First-principles data

With DFT (LDA), we obtain for TiMoS3Te [P3m1] a magnetization M of 0.0 μB per atom.
With DFT-PBEsol, we obtain for tungsten tantalum chromium nitride (WTa5Cr2N8) [C2/m] a magnetization M of 0.1 μB per atom.
Calculations on silver osmium calcium oxide (AgOsCa2O6) [Fm-3m] with rVV10 yield a magnetization M of 0.1 μB per atom.
With PBE+U, we obtain for FeAs2F12 [I-42d] a magnetization M of 0.3 μB per atom.
With LAK, we obtain for BaTi2HfO6 [P4/mmm] a magnetization M of 0.1 μB per atom.
With DFT-PBEsol, we obtain for VMoSe3S [P3m1] a magnetization M of 0.1 μB per atom.
With DFT-r2SCAN, we obtain for Li2FeCrF7 [Imm2] a magnetization M of 0.1 μB per atom.
With DFT-PBE, we obtain for sodium chromium iron fluoride (Na2CrFeF6) [C2/m] ((001) in-plane biaxial strain of -2%) a magnetization M of 0.8 μB per atom.
With DFT-PBEsol, we obtain for RuCoNi [P3m1] (on the lattice of RuCoRh) a magnetization M of 0.7 μB per atom.
Calculations on SrMn2B2O7 [R32] with DFT-r2SCAN yield a magnetization M of 0.7 μB per atom.
Experimentally, Co (P63/mmc) has a saturation moment per atom of 1.72 μB (extrapolated to 0 K). Calculations on hcp Co with DFT-PBEsol yield a magnetization M of 1.6 μB per atom.
Calculations on Ag2CrI6O18 [R-3] with DFT-r2SCAN yield a magnetization M of 0.1 μB per atom.
With SCAN, we obtain for iron nickel boride (FeNiB) [Ima2] a magnetization M of 0.9 μB per atom.
Calculations on niobium titanium vanadium selenide (Nb2TiVSe8) [C2/m] with HSEsol yield a magnetization M of 0.2 μB per atom.
In the lab, unstrained BaFeO3 (cubic perovskite, Pm-3m) shows a saturation moment per atom of 0.7 μB (powder, in a saturating field, magnetisation). With DFT-HSE06, we obtain for cubic BaFeO3 [Pm-3m] ((001) in-plane biaxial strain of +1%) a magnetization M of 0.8 μB per atom.
With DFT-PBE, we obtain for SrPbCrNbO6 [F-43m] (-1.5% biaxial strain in the (001) plane) a magnetization M of 0.3 μB per atom.